Simulation summary

We ran PBE on monoclinic Al₆P₃As₂Sb (C2, monoclinic) (remark: doubtful: it includes the strain energy of another functional's geometry) and found that its formation enthalpy is -0.47 eV per atom.
When a Sn-on-Al substitution (Sn_Al) (site 2 of 4) in monoclinic Al₈As₇Sb (C2, monoclinic) (substituted fraction x = 1/16) is calculated with r²SCAN, the lattice parameter along the a axis is 12.94 Å, the lattice parameter b is 5.776 Å, the lattice parameter c is 11.52 Å, the average distance from the impurity site to the 4 nearest atoms is 2.712 Å and the relative change in mean atomic volume is 1.633 %.
We ran PBE on cubic NaLiBa₂H₆ (Fm-3m, cubic) and found that its lattice parameter along the a axis is 8.249 Å.
When a Mg-on-Zn substitution (Mg_Zn) (site 3 of 3) in monoclinic CoZn₃O₄ (Pm, monoclinic) (substituted fraction x = 1/12) is calculated with PBEsol (remark: doubtful), the density of states within about 0.4 eV of the Fermi energy is 0.152 states/eV per atom.
Measurements on GaTe (C2/m) find an ionisation energy of 4.95 eV. When a 2D sheet of hexagonal GaTe (P6₃/mmc, hexagonal) (layer count 1) is calculated with PBE+D3(BJ), the ionization energy is 5.33 eV.
As measured, MgZnO2 (alloy, P63mc) has a band gap of 4.5 eV (film). We ran HSE06@PBE on monoclinic MgZnO₂ (C2/m, monoclinic) and found that its computed smallest direct gap is 4.040 eV.
When a 2D sheet of monoclinic LiNH₂O₃ (P2₁/c, monoclinic) (2-layer) is calculated with HSE06@PBE, the computed smallest direct gap is 4.496 eV.
We ran PBE on rhombohedral MgZnTi₂O₆ (R3, rhombohedral) and found that its volumetric mass density is 4.411 g/cm^3, its average nearest-neighbour interatomic distance is 1.917 Å, its lattice parameter along the a axis is 5.109 Å, its lattice parameter c is 14.06 Å, its average distance between Zn and its 6 nearest neighbours is 2.155 Å and its average distance between Mg and its 6 nearest neighbours is 2.121 Å.